DFT results

scheelite-type lead(II) tungstate(001) [I41/a, No. 88], 11.6 Å thick film by HSE06@PBE (remark: doubtful: the step to a band edge, which was taken from another method's bands, may not hold here) → computed band-gap energy 4.0 eV; vs measured: bulk PbWO4 (scheelite, I41/a): band gap = 3.9 eV
Ge2PBr [Pmn21, No. 31], sheet, 1-layer slab by LDA → computed band-gap energy 1.2 eV
GaAlInScO6 [R3, No. 146] by LDA → computed band-gap energy 3.1 eV
Sb4SSe3Te2 [Cm, No. 8], sheet, 2 monolayers by HSE06@PBE → computed band-gap energy 0.6 eV
TiZrSeS5 [Pm, No. 6], sheet, 1-layer slab by HSE06 → computed band-gap energy 1.5 eV
Heusler Co2MnSi [Fm-3m] by LDA → computed band-gap energy 0.0 eV; vs measured: band gap = 0 eV (full-Heusler, metallic, no gap)
MoWC(100) [I-4m2, No. 119], 4.3 Å thick film by r2SCAN → computed band-gap energy 0.0 eV
WS3 [P4/ncc], sheet, 2 layers by HSE06@PBE → computed band-gap energy 1.6 eV
4H-gallium(II) selenide by HSE06+D3(BJ) → computed band-gap energy 1.7 eV; vs measured: GaSe (P63mc): band gap = 3.5 eV (film, 1 layer, 77 K, scanning tunnelling spectroscopy)
InBPAs [P3m1], (11-20) surface, 7.4 Å film by r2SCAN → computed band-gap energy 1.0 eV
Ga2InP2As [Imm2, No. 44] by HSE06@PBE → computed band-gap energy 1.5 eV
In2TeSe [R3m, No. 160], sheet, 3 monolayers by HSE06@PBE → computed band-gap energy 1.0 eV